DFT results

Experimentally, Ba2SnO4 (I4/mmm) has a density of 6.4 g/cm³ (nanostructure, experimental, nanocrystalline powder, hydrostatic in toluene).
Q: What does HSE06 give for Ruddlesden-Popper dibarium stannate?
A: The calculated direct band gap is 4.81 eV, the calculated Eg^SOC is 4.45 eV, the volumetric mass density is 6.64 g cm⁻³ and the E_hull (compound itself excluded from the hull) is -31 meV/atom.

Experimentally, Cs2PdCl4 (tetragonal, P4/mmm) has a density of 3.39 g/cm³.
Task: estimate the HSEsol result for Cs2PdCl4 (C2/m).
Answer: calculated direct band gap 3.44 eV, volumetric mass density 3.50 g cm⁻³ and E_hull (compound itself excluded from the hull) 26 meV/atom

Q: What does HSE06 give for TlFeSe2 (F222)?
A: The calculated direct band gap is 1.58 eV.

Measurements on AgF (Fm-3m) find a smallest direct gap of 4.63 eV (single crystal, direct transition at zone centre) and a density of 7.076 g/cm³ (rock salt (B1)).
Task: estimate the HSE06 result for rock salt argentous fluoride.
Answer: calculated direct band gap 3.07 eV, volumetric mass density 6.74 g cm⁻³ and E_hull (compound itself excluded from the hull) -61 meV/atom

Task: estimate the HSE06 result for CuNiTe2O8 (P2_1/c, #14).
Answer: calculated direct band gap 2.42 eV

Q: What does r²SCAN give for Mn2FeTaO6 (P1)?
A: The calculated direct band gap is 0.67 eV.

In the lab, Ca(OH)2 (P-3m1) shows a density of 2.23 g/cm³ (298 K).
Task: estimate the HSE06 result for Ca(OH)2 (C2/c).
Answer: calculated direct band gap 6.20 eV, volumetric mass density 2.50 g cm⁻³ and E_hull (compound itself excluded from the hull) 36 meV/atom

Task: estimate the r2SCAN+U result for Rb2MgCoF6 (P4/mmm, #123).
Answer: calculated direct band gap 3.95 eV

Q: What does r²SCAN give for BiSnI2 (R-3m, #166)?
A: The calculated direct band gap is 0.56 eV.

Q: What does HSE06 give for TlGeBr3 (R3m, #160)?
A: The calculated direct band gap is 1.27 eV.

Q: What does HSE06 give for TlPt2S3 (P-3m1)?
A: The calculated direct band gap is 1.59 eV.

Q: What does r2SCANh give for antiperovskite Ca3PN (Pnma, #62)?
A: The calculated direct band gap is 2.13 eV, the volumetric mass density is 2.63 g cm⁻³ and the E_hull (compound itself excluded from the hull) is -104 meV/atom.

Task: estimate the HSE06 result for Ac2Cu2O5 (Pmmm, #47).
Answer: calculated direct band gap 3.17 eV and volumetric mass density 8.97 g cm⁻³

Q: What does HSE06 give for TlSrBr3 (Pnma, #62)?
A: The calculated direct band gap is 3.96 eV.

Q: What does r2SCANh give for PbLaO2Cl (I4mm, #107)?
A: The calculated direct band gap is 4.46 eV and the volumetric mass density is 6.55 g cm⁻³.

As measured, MgSnN2 (alloy, Fm-3m) has a band gap of 2.3 eV.
Q: What does r²SCAN give for MgSnN2 (I41/amd)?
A: The calculated direct band gap is 2.42 eV.

Q: What does HSEsol give for Li5TlSe3 (Cm, #8)?
A: The calculated direct band gap is 1.98 eV, the volumetric mass density is 4.31 g cm⁻³ and the E_hull (compound itself excluded from the hull) is 82 meV/atom.

Task: estimate the r2SCAN+D4 result for silicon chloride trifluoride (Cmc2_1, #36).
Answer: calculated direct band gap 7.26 eV

Task: estimate the HSE06 result for sodium yttrium oxide (C2/c, #15).
Answer: calculated direct band gap 5.92 eV, volumetric mass density 4.40 g cm⁻³ and E_hull (compound itself excluded from the hull) -116 meV/atom

Task: estimate the HSE06 result for Tl4HgSeS2 (Cc, #9).
Answer: calculated direct band gap 1.13 eV

Q: What does GGA-PBE give for potassium trichlorocadmate (Pnma, #62)?
A: The calculated direct band gap is 3.67 eV.

Task: estimate the r2SCAN+U result for KCrCl3 (Ibam, #72).
Answer: calculated direct band gap 0.24 eV

Q: What does HSE06 give for LuS2 (P2_1/c, #14)?
A: The calculated direct band gap is 2.27 eV, the volumetric mass density is 6.89 g cm⁻³ and the E_hull (compound itself excluded from the hull) is 85 meV/atom.

Q: What does r²SCAN give for Rb2KAu2Cl (P-3m1, #164)?
A: The calculated direct band gap is 2.69 eV.

Q: What does r2SCAN+U give for Cs2TlCoF6 (Fm-3m, #225)?
A: The calculated direct band gap is 1.56 eV.

Task: estimate the r2SCANh result for Li2ZnS2 (P3m1, #156).
Answer: calculated direct band gap 3.40 eV and volumetric mass density 2.89 g cm⁻³

Q: What does HSE06 give for Sb2Te2S (P-3m1, #164)?
A: The calculated direct band gap is 0.54 eV.

Task: estimate the HSE06 result for Li2NiO2 (Immm).
Answer: calculated direct band gap 4.15 eV

Experimentally, LiBO2 (P21/c) has an optical gap of 7.56 eV (vacuum-UV transmission cutoff) and a density of 2.223 g/cm³ (298 K).
Task: estimate the HSE06 result for lithium metaborate (P2_1, #4).
Answer: calculated direct band gap 6.99 eV, volumetric mass density 2.14 g cm⁻³ and E_hull (compound itself excluded from the hull) 17 meV/atom

Task: estimate the HSE06 result for AgScP2Se6 (P-31c).
Answer: calculated direct band gap 2.49 eV

Task: estimate the GGA-PBE result for LiAgAl2S4 (Pc, #7).
Answer: calculated direct band gap 2.92 eV

Task: estimate the HSE06 result for full-Heusler Fe2NbAl.
Answer: calculated direct band gap 1.18 eV